When Mo3BaTe3 in No. 176 is calculated with r²SCAN, the volume is 26.5 Å^3/atom.
When PbLiF3 in No. 161 is calculated with GGA-PBE, the volume is 13.4 Å^3/atom.
We ran r²SCAN on CoBiO3 in No. 87 and found that its volume is 12.6 Å^3/atom.
When Be9SrO10 in No. 143 is calculated with r²SCAN, the volume is 8.9 Å^3/atom.
When MnNaF3 (Pnma) is measured, the volume is 12.76 Å³/atom (diffraction). When MnNaF3 in No. 43 is calculated with r²SCAN+U, the volume is 14.4 Å^3/atom.
We ran r²SCAN on Y2Bi in I4/mmm and found that its volume is 29.8 Å^3/atom.
We ran r²SCAN on Ca2AsH in No. 166 and found that its volume is 22.9 Å^3/atom.
When RbEuCl3 in Pnma is calculated with GGA-PBE, the volume is 34.0 Å^3/atom.
We ran GGA-PBE on CaMgNi4 in F-43m and found that its volume is 14.4 Å^3/atom.
Experiment gives Cd2Sr (Imma) a volume of 28.46 Å³/atom (diffraction). We ran r²SCAN on Cd2Sr in No. 74 and found that its volume is 29.0 Å^3/atom.
We ran r²SCAN on Tl4RhCs3 in No. 66 and found that its volume is 39.1 Å^3/atom.
We ran r²SCAN on GaAu3 in No. 194 and found that its volume is 17.2 Å^3/atom.
When Ba2PI in No. 166 is calculated with GGA-PBE, the volume is 41.0 Å^3/atom.
In experiments on Fe2O3 (Pna21), the volume is 10.56 Å³/atom (diffraction). We ran r²SCAN+U+rVV10 on epsilon-Fe2O3 and found that its volume is 10.6 Å^3/atom.
When Mg2Ca3Si2B12 in No. 139 is calculated with r²SCAN, the volume is 12.8 Å^3/atom.
When Ni3CrB4 in No. 6 is calculated with r²SCAN, the volume is 8.0 Å^3/atom.
When IrBa in No. 123 is calculated with r²SCAN, the volume is 26.6 Å^3/atom.
When YKCs2Cl6 in No. 225 is calculated with GGA-PBE, the volume is 36.4 Å^3/atom.
We ran r²SCAN+rVV10 on V3TeBr7 in No. 156 and found that its volume is 26.2 Å^3/atom.
When BiSnMn2Ba in No. 129 is calculated with r²SCAN, the volume is 28.4 Å^3/atom.
When CuAgLi2F6 in No. 148 is calculated with r²SCAN, the volume is 12.0 Å^3/atom.
When Pd2B (Pnnm) is measured, the volume is 12.47 Å³/atom (diffraction). When Pd2B in No. 62 is calculated with r²SCAN, the volume is 12.6 Å^3/atom.
When CdSrGeSe4 in No. 40 is calculated with r²SCAN, the volume is 28.3 Å^3/atom.
We ran r²SCAN on Sn6Mn6Zr in No. 191 and found that its volume is 18.8 Å^3/atom.
When ThRa2O4 in No. 14 is calculated with HSE06, the volume is 20.9 Å^3/atom.
We ran GGA-PBEsol on MgCuTlSe2 in No. 66 and found that its volume is 22.8 Å^3/atom.
When Sn2Pd4ZrTm in No. 123 is calculated with GGA-PBE, the volume is 18.7 Å^3/atom.
We ran r²SCAN+U on V2NbFeO7 in No. 2 and found that its volume is 10.8 Å^3/atom.
We ran r²SCAN+rVV10 on NaLaS2 in R-3m and found that its volume is 25.6 Å^3/atom.
When Fe2P-type Pt2Ge (no spin) is calculated with GGA-PBE, the volume is 15.8 Å^3/atom.
We ran r²SCAN on Cu2Cs4O3 in No. 9 and found that its volume is 28.1 Å^3/atom.
We ran r²SCAN on BaCoAl4Si2 in P4/mmm and found that its volume is 18.3 Å^3/atom.